DFT results

orthorhombic Cd₃ZnSe₄ in Amm2, +2.4% shear strain between [010] and [100]; r2SCANh; calculated bandgap energy 1.64 eV
rhombohedral TlErTe₂ in R3̄m; HSE06 (remark: not the ground state; doubtful: the run may have ended in a false, metastable or unconverged electronic or spin state); calculated bandgap energy 0.00 eV
Ba4As5P7 in P1; DD-RSH-CAM+SOC; calculated bandgap energy 1.85 eV
tetragonal MnNi₂CuN in P4/mmm; HSE06 (remark: not the ground state); calculated bandgap energy 0.00 eV
tetragonal BaSrCl₄ in P4/nmm, 2 + 2 superlattice; TPSS; calculated bandgap energy 5.75 eV
monoclinic Ca₆S₅Se in C2/m; HISS; calculated bandgap energy 3.80 eV
orthorhombic Ba₂Ta₂O₇ in Imma, +3.6% shear strain between [001] and [010]; vdW-DF2; calculated bandgap energy 2.88 eV
orthorhombic BaIn₂ in Imma; MN15-L; calculated bandgap energy 0.00 eV
orthorhombic Ba₂Tl₂O₅ in Ima2, +1.2% biaxial strain in the (001) plane; B1WC; calculated bandgap energy 0.00 eV
Hg2Zn6S5Se3 in P3m1; RS-DDH; calculated bandgap energy 0.93 eV
L12 Fe₃Ga, +2% biaxial strain in the (001) plane, other dimensions held; r2SCAN; calculated bandgap energy 0.00 eV
tetragonal LaPt₂As₂ in I4/mmm; AM05; calculated bandgap energy 0.00 eV
Li2HgGeS2Te2 in Fmm2; HSE06; calculated bandgap energy 1.06 eV
tetragonal ZrTiPt₂Si₂ in P4̄m2, -3% biaxial strain in the (001) plane; HSE06; calculated bandgap energy 1.52 eV
trigonal Ba₂BO₃Cl in P3̄m1; TM; calculated bandgap energy 3.20 eV
orthorhombic AlZrTa in Cmme; HSE06; calculated bandgap energy 0.00 eV
trigonal Ca₂CdO₃ in P3̄m1; PBEsol; calculated bandgap energy 2.41 eV
tetragonal Cu₃AsTe₄ in I4̄2m; HSE06; calculated bandgap energy 0.00 eV
hexagonal antiperovskite Ba₃NBi, on the lattice of Ba3NSb; HISS; calculated bandgap energy 1.68 eV
trigonal Hf₄ZrS₉Te in P3m1, -1.5% uniaxial strain along [11-20]; HSE06+D3(BJ); calculated bandgap energy 0.00 eV
hexagonal AgLaO₂ in P6₃/mmc; r2SCAN; calculated bandgap energy 1.72 eV
cubic Ca₂AuGa in Fm3̄m; HSE06; calculated bandgap energy 0.00 eV
InAu2AsS4 in P1; HSE06; calculated bandgap energy 1.81 eV
orthorhombic Cs₂PtCl₂Br₂ in Pmm2, -2% biaxial strain in the (001) plane; HSE06; calculated bandgap energy 3.35 eV
tetragonal MgCoGe in P4/nmm, +0.75% biaxial strain in the (001) plane; r2SCAN; calculated bandgap energy 0.00 eV
tetragonal ZnPb₄Se₂Te₃ in I4̄m2; r2SCAN; calculated bandgap energy 0.58 eV
NiAs-type BaO, -1.2% uniaxial strain along [1-100]; WC; calculated bandgap energy 2.38 eV [experiment: unstrained BaO (Fm-3m): band gap 3.95 eV]
HfTiIr2Au2Ga2 in P-4m2; HSE06; calculated bandgap energy 0.00 eV
triclinic In₄AlGaP₄Sb₂ in P1, on the lattice of In4AlGaAs4Sb2; r2SCAN; calculated bandgap energy 0.19 eV
orthorhombic Zn₃SSe₂ in Imm2; HSE06; calculated bandgap energy 2.68 eV
orthorhombic ScGa₂AlN₄ in Amm2, +1.5% uniaxial strain along [100], other dimensions held; GW (G₀W₀@r2SCAN); calculated bandgap energy 3.59 eV
Ga2AlNP2 in Imm2, -3% biaxial strain in the (001) plane; N12; calculated bandgap energy 0.22 eV